Calculations on tetragonal PbCaF4 (space group #141) with HSE06 yield a calculated direct band gap of 6.30 eV.

Experiment gives Bi2OS2 (P4/nmm) an optical gap of 0.99 eV (from a Tauc plot that assumes a direct transition, at an unstated temperature, by diffuse reflectance, on a powder). Calculations on tetragonal Bi2OS2 (space group #129) with rev-vdW-DF2 yield a calculated direct band gap of 0.91 eV.